Simulation summary

| compound | symmetry | case | theory | remark | magnetic moment per atom [μB per atom] | experiment |
|---|---|---|---|---|---|---|
| TiTaFeRh | F-43m | - | r2SCAN+rVV10 | - | 0.40 | - |
| Ba2CoAgN2 | #47 | - | DFT-PBEsol | - | 0.00 | - |
| NaFeSb2O6 | #146 | - | DFT-PBEsol | not the ground state; doubtful: it relaxed to a cell whose proportions differ from the given one's by over 8% | 0.50 | - |
| Hf4Mn2Fe3Co3 | #166 | - | DFT-r2SCAN | - | 0.97 | - |
| DyHgPb | #216 | - | PBEsol+U | - | 1.53 | - |
| Sr2NiO4 | #227 | - | PBEsol+U | - | 0.57 | - |
| MnPt | #51 | - | optB88-vdW | - | 0.00 | - |
| TiMn2Fe5 | #139 | - | MS-PBEl | doubtful | 0.57 | - |
| MnFe5Ni2 | P4/mmm | - | DFT-r2SCAN | - | 2.42 | - |
| Fe2P | #140 | - | PBEsol+SOC | - | 0.94 | Fe2P (P-62m): saturation moment per atom 0.98 μB (single crystal, 4.2 K, magnetization along the principal axes) |
| CeIrSn3 | I4mm | - | PBEsol+SOC | - | 0.16 | - |
| VSe | #194 | +2.4% uniaxial strain along [1-100], other dimensions held | DFT-PBEsol | not the ground state | 1.07 | - |
| SrCu2AsF8 | P-1 | - | TM | - | 0.08 | - |
| Fe2Pt2Pd5 | C2/m | spins alternating (110) planes | OFR2 | - | 0.00 | - |
| MnFe2Al3 | #65 | on the lattice of MnFe2Ga3 | DFT-r2SCAN | - | 1.12 | - |
| Fe6In2SnPb3 | Imm2 | at 9 GPa | DFT-PBEsol | not the ground state | 0.84 | - |